Simulation summary

When NbRhCoGa (F-43m) is calculated with hybrid DFT (HSE06) (remark: doubtful: it includes the strain energy of another functional's geometry), the formation energy per atom is -0.7 eV per atom. We ran DFT-LDA on Sc4NiPt3Se14 (R-3m) (remark: doubtful: it includes the strain energy of another functional's geometry) and found that its formation energy per atom is -0.9 eV per atom. We ran DFT-LDA on bismuth selenoiodide (Pnma) (remark: doubtful: it includes the strain energy of another functional's geometry) and found that its formation energy per atom is -0.6 eV per atom. Experiment gives BiSeI (Pnma) a formation enthalpy of -103 kJ/mol (at 298 K, by electromotive force measurements). We ran hybrid DFT (HSE06) on Ba2SrSnO (P4/mmm) and found that its formation energy per atom is -1.5 eV per atom. When Ba3Sr3Mg2 (Immm) is calculated with r2SCAN+SOC (remark: doubtful: it includes the strain energy of another functional's geometry), the formation energy per atom is 0.0 eV per atom. We ran TPSS on SrPt4P6 (C2/c) (remark: doubtful: it includes the strain energy of another functional's geometry) and found that its formation energy per atom is -0.7 eV per atom. When Bi2OS2 (Cmc2_1) is calculated with DFT (PBEsol), the formation energy per atom is -0.7 eV per atom. When SnGeIn4Te8 (C2/m) is calculated with DFT (r2SCAN) (remark: doubtful: it includes the strain energy of another functional's geometry), the formation energy per atom is -0.3 eV per atom. We ran DFT (r2SCAN) on Sc5In3N8 (P4mm) and found that its formation energy per atom is -1.3 eV per atom. When Y4PtIn3 (P4/mmm) is calculated with r2SCAN+SOC (remark: doubtful: it includes the strain energy of another functional's geometry), the formation energy per atom is -0.8 eV per atom. When Bi3Sb5P6Se2 (Cm) is calculated with PET-OMat-S (machine-learned potential), the formation energy per atom is 0.0 eV per atom. When MnAg2Au6Cu2 (C2/m) is calculated with MACE-MPA-0 (machine-learned potential), the formation energy per atom is 0.0 eV per atom. We ran r2SCAN+rVV10 on HfSn2S5Se (Cm) (remark: doubtful: it includes the strain energy of another functional's geometry) and found that its formation energy per atom is -1.0 eV per atom. We ran vdW-DF-cx on silver difluoride (I4/mcm) and found that its formation energy per atom is -1.2 eV per atom. Experiment gives AgF2 (Pbca) a formation enthalpy of -360 kJ/mol (298 K). We ran hybrid DFT (HSE06) on La3Y3P2As4 (C2) (remark: doubtful: it includes the strain energy of another functional's geometry) and found that its formation energy per atom is -1.8 eV per atom. When Cu2HgSiSSe3 (Cm) is calculated with DFT (PBEsol), the formation energy per atom is -0.3 eV per atom. We ran hybrid DFT (HSE06) on CrCu8 (I4/mmm) (remark: doubtful: it includes the strain energy of another functional's geometry) and found that its formation energy per atom is 0.1 eV per atom. We ran hybrid DFT (HSE06) on Cu3AuAg2In4Sn2 (Fmm2) and found that its formation energy per atom is 0.0 eV per atom. When NbSnTeS2Se (Cm) is calculated with r2SCAN+D3(BJ), the formation energy per atom is -0.6 eV per atom. When NbSn2Se3S3 (Cm) is calculated with r2SCAN+D3(BJ), the formation energy per atom is -0.7 eV per atom. When Ta8In2SnPbC4 (Imm2) is calculated with SevenNet-l3i5 (machine-learned potential), the formation energy per atom is -0.4 eV per atom. We ran PET-OMat-S (machine-learned potential) on Ti4NiBi2 (I4/mcm) and found that its formation energy per atom is -0.3 eV per atom. We ran r2SCAN+SOC on Nb3IrPt2 (P4/mmm) (remark: doubtful: it includes the strain energy of another functional's geometry) and found that its formation energy per atom is -0.7 eV per atom. We ran PET-OMat-S (machine-learned potential) on Ir4Al2InSn3 (Pm) and found that its formation energy per atom is -0.4 eV per atom.